r²SCAN run on orthorhombic perovskite lanthanum gallate finished: volume = 11.9 Å³ per atom [experimental value: volume = 11.78 Å³/atom (diffraction)]
r²SCAN run on orthorhombic neodymium aluminate (NdAlO3) (Imma) finished: volume = 10.6 Å³ per atom [experimental value: NdAlO3 (R-3c): volume = 10.69 Å³/atom (diffraction)]
r²SCAN run on TlGaO2 (R32) finished: volume = 15.6 Å³ per atom
r²SCAN+rVV10 run on monoclinic Os2As2TeSe (P2_1) finished: volume = 18.9 Å³ per atom
r²SCAN run on cubic Na2LiY2B3N6 (Pn-3m) finished: volume = 12.0 Å³ per atom
HSE run on LiFeO2 (P63mc) finished: volume = 9.1 Å³ per atom
r²SCAN run on YHf2WRe5 (C2221) finished: volume = 17.8 Å³ per atom
r²SCAN run on L12 yttrium trialuminide finished: volume = 19.1 Å³ per atom
r²SCAN run on triclinic In8ZrRu(BO3)10 (P-1) finished: volume = 10.4 Å³ per atom
HSE run on monoclinic Sr2Bi2O5 (strontium bismuth oxide) (P2_1/m) finished: volume = 19.2 Å³ per atom
r²SCAN run on MgZn2O3 (P63mc) finished: volume = 11.8 Å³ per atom
r²SCANh run on CuMg2AlSe4 (I-42m) finished: volume = 23.8 Å³ per atom
r²SCAN run on orthorhombic Sn2SiSe4 (Pnma) finished: volume = 30.0 Å³ per atom
r²SCAN run on TbNiZn (Pnma) finished: volume = 17.5 Å³ per atom
r²SCAN run on orthorhombic Cu3Mo2O9 (copper molybdenum oxide) (Pnma) finished: volume = 13.8 Å³ per atom [experimental value: volume = 13.74 Å³/atom (diffraction)]
r²SCAN run on monoclinic Co16Al15B (cobalt aluminum boride) (P2/c) finished: volume = 11.1 Å³ per atom
r²SCAN+rVV10 run on monoclinic Ge4Se3S (Pm) finished: volume = 23.0 Å³ per atom
r²SCAN run on pseudobrookite magnesium dititanate finished: volume = 11.3 Å³ per atom [experimental value: volume = 11.37 Å³/atom (diffraction)]
r²SCAN+U run on triclinic Al3WMo4O20 (aluminum tungsten molybdenum oxide) (P-1) finished: volume = 14.0 Å³ per atom
r²SCAN run on silicon clathrate VIII finished: volume = 22.1 Å³ per atom [experimental value: Si (Fd-3m): volume = 20.02 Å³/atom (298 K, diffraction)]
rev-vdW-DF2 run on monoclinic rhodium diantimonide (RhSb2) (P2_1/c) finished: volume = 22.3 Å³ per atom [experimental value: volume = 21.58 Å³/atom (diffraction)]
HSE run on SrCaMn2O6 (Pmn21) finished: volume = 10.5 Å³ per atom
r²SCAN run on rhombohedral Zr4Pb2C3 (zirconium lead carbide) (R-3m) finished: volume = 17.6 Å³ per atom
r²SCAN run on tetragonal YRu2As2 (yttrium ruthenium arsenide) (I4/mmm) finished: volume = 17.5 Å³ per atom
r²SCAN+rVV10 run on monoclinic Bi2HgO4 (bismuth mercury oxide) (C2/m) finished: volume = 18.4 Å³ per atom
HSE run on K(H2S)(SeH) (Cm) finished: volume = 22.2 Å³ per atom
r²SCAN run on orthorhombic Mn-Pt-Au compound Mn3Pt7Au2 (C222_1) finished: volume = 15.4 Å³ per atom
r²SCAN run on V4Rh16Zn19Ge (Pm) finished: volume = 13.4 Å³ per atom
r²SCAN run on orthorhombic Cu11O3 (copper oxide) (Cmme) finished: volume = 12.2 Å³ per atom
HSE run on monoclinic Pb3ZrO8 (lead zirconium oxide) (P2/c) finished: volume = 13.2 Å³ per atom
r²SCAN run on Hf3SnO8 (P2) finished: volume = 12.1 Å³ per atom
r²SCAN+U run on trigonal Ni8MnO9 (nickel manganese oxide) (P-31m) finished: volume = 9.3 Å³ per atom